Simulation summary

compound  space group  case  functional  result  measured
Hf2PdAu  Fm-3m  -  PBEsol+DMFT  largest long-lived d-shell local moment in the paramagnetic state 0.033 μB; largest instantaneous d-shell magnetic moment 0.807 μB; quasiparticle mass enhancement 1.005  -
MnNi  #59  -  PET-OMat-S (machine-learned potential)  volume 10.7 Å3/atom  MnNi (P4/mmm): volume = 11.89 Å³/atom (diffraction)
MgGa2SnN4  I-42m  -  HSE06  volume 12.5 Å3/atom  -
VZr₂CN₂  #8  -  r2SCAN  density of states N(E) averaged over approximately E_F ± 0.2 eV 0.727 states/eV per atom; direction-averaged ω_p 2.510 eV; orientationally averaged ρλ figure of merit 16.04 10⁻¹⁶ Ω m²  -
Ga₇P₃AsSb₃  #160  -  PBEsol  frequency of the lowest Γ-point optical mode (negative values denote imaginary frequencies) 30.01 cm^-1; direction-averaged lattice contribution to the thermal conductivity at 300 K 13.85 W/m-K; phonon thermal conductivity κ_ph in the plane normal to c at 300 K 16.20 W/m-K; phonon thermal conductivity along the c-axis at 300 K 9.144 W/m-K; lattice thermal conductivity (κ_xx + κ_yy + κ_zz)/3 at 300 K with one isotope per element 14.10 W/m-K  -
Cu₅Cr  #123  with the lattice vectors of CrNi₅  r2SCAN+rVV10  density of states N(E) averaged over approximately E_F ± 0.2 eV 0.488 states/eV per atom  -
ordered PbSe₀.₅Te₀.₅  #25  uniaxial [010] strain of +2.4%  HISS  frequency of the lowest Γ-point optical mode (negative values denote imaginary frequencies) -61.63 cm^-1  -
TaNbV4  F-43m  -  r2SCAN  frequency of the lowest Γ-point optical mode (negative values denote imaginary frequencies) 162.2 cm^-1  -